Simulation summary

Crystal; Space group; Case; experiment; Functional; Remark; Result
Mg2Zn2SSe3; No. 42; 3 + 3 superlattice; -; r²SCAN; -; atomic volume 23.5 Å3/atom
CoCuF4; No. 65; 1 + 1 superlattice; -; r²SCAN; -; atomic volume 11.3 Å3/atom
AuAlSn; No. 131; 1 + 1 superlattice; -; HSE06; doubtful: it includes the strain energy of another functional's geometry; E_f -0.16 eV/atom
Ta2Ti2WRu3; No. 123; 4 + 4 superlattice; -; PET-MAD-S 1.6 (machine-learned potential); -; "G_Hill 80.71 GPa; modulus of elasticity (Hill average) 210.5 GPa; elastic modulus C11 297.8 GPa; elastic modulus C12 115.8 GPa; elastic modulus C13 115.6 GPa; elastic modulus C33 320.3 GPa"
SmCoGe; P4/nmm; -; -; GGA-PBEsol; -; atomic volume 18.4 Å3/atom
Ba2Mg2BiSbH2; P21/m; 2 + 2 superlattice; -; GLLB-SC; doubtful; me* 0.43 mₑ
Ag2B; P63/mmc; -; -; PET-OMat-S (machine-learned potential); -; "elastic modulus C44 47.48 GPa; maximum zone-centre vibrational frequency of the computational cell 426.6 1/cm; Poisson's ratio (Voigt–Reuss–Hill average) 0.337; polycrystalline longitudinal sound velocity 4.101 km s⁻¹; transverse elastic wave velocity in the polycrystal 2.034 km s⁻¹; θD^el 279.1 K"
EuZnSi; P63/mmc; -; -; mBEEF; -; calculated E_gap 0.00 eV
Eu4As2O; No. 139; -; -; HSE12s; doubtful; calculated E_gap 0.67 eV
CsMnBr3; No. 194; -; volume 32.76 Å³/atom (diffraction); HSE06; not the ground state; atomic volume 34.6 Å3/atom
chalcopyrite MgGeAs2; -; -; -; GGA-PBEsol; -; E_f -0.23 eV/atom
VMoWSi3C6; No. 156; 2 + 2 superlattice; -; LDA; -; electronic density of states near the Fermi level (within about 0.4 eV) 0.442 states/eV per atom
FeCl2; -; sheet, two layers, parallel, Cl over Cl; -; HSEsol; -; magnetization M 1.33 μ_B/atom
CdTe; P63/mmc; -; -; HSE06; -; electronic density of states near the Fermi level (within about 0.4 eV) 0.217 states/eV per atom
SrGa3Al; I4mm; -; -; r²SCAN; -; atomic volume 21.3 Å3/atom
Pb3SnTe4; No. 12; -; -; r²SCAN; doubtful; me* 0.15 mₑ
Nb2Co; No. 140; -; -; r²SCAN; -; E_f -0.11 eV/atom
ordered GeS0.5Te0.5; No. 6; -; -; r2SCAN+rVV10; -; median of the energy distribution of optical transitions 2.707 eV
CrB-type YGe; No. 63; -; -; optB88-vdW; -; E_f -0.89 eV/atom
B19 MoPt; -; -; -; SevenNet-0 (machine-learned potential); -; atomic volume 15.5 Å3/atom
CaCdO2; No. 129; 2 + 2 superlattice; -; SevenNet-0 (machine-learned potential); -; atomic volume 13.9 Å3/atom
MgNb2C; No. 166; -; -; RPA@r2SCAN; -; E_f -0.31 eV/atom
K2AlInSb2; No. 10; 2 + 2 superlattice; -; r²SCAN; -; E_f -0.46 eV/atom
Pb3SnS2Te2; No. 8; -; -; GGA-PBEsol; -; median of the energy distribution of optical transitions 2.076 eV
HfFe2Al; No. 225; -; -; PBEsol+DMFT; -; "largest long-lived d-shell local moment in the paramagnetic state 0.442 μ_B; largest instantaneous d-shell magnetic moment 1.712 μ_B; m*/m_band 1.530"
beta-PtAl; -; -; -; r²SCAN; -; atomic volume 14.4 Å3/atom
Sr2AlInBi4; No. 123; 1 + 1 superlattice; -; r²SCAN; -; atomic volume 30.6 Å3/atom
Pd2Si; Fm-3m; -; Pd2Si (P-62m): band gap 0 eV (a metal, no gap); LDA; -; calculated E_gap 0.00 eV
PdPtSe4; No. 29; 2 + 2 superlattice; -; GGA-PBEsol; -; average distance between Pt and its 6 nearest neighbours 2.538 angstrom
ordered Mo0.5W0.5O3; No. 143; 1 + 1 superlattice; -; LDA; -; "directional harmonic mean hole mass ⟨1/mh*⟩⁻¹ 8.085 mₑ; G_Hill 73.31 GPa; modulus of elasticity (Hill average) 180.3 GPa; maximum zone-centre vibrational frequency of the computational cell 999.7 1/cm; Poisson's ratio (Voigt–Reuss–Hill average) 0.230; polycrystalline longitudinal sound velocity 5.545 km s⁻¹"
Pd2CuNiIn4Bi2; P3m1; 1 + 1 superlattice; -; MACE-MPA-0 (machine-learned potential); -; "elastic modulus C44 18.66 GPa; Poisson's ratio (Voigt–Reuss–Hill average) 0.381; polycrystalline longitudinal sound velocity 3.150 km s⁻¹; transverse elastic wave velocity in the polycrystal 1.381 km s⁻¹; θD^el 166.9 K"
LaPd2SbAs; No. 129; -; -; LDA; -; electronic density of states near the Fermi level (within about 0.4 eV) 0.386 states/eV per atom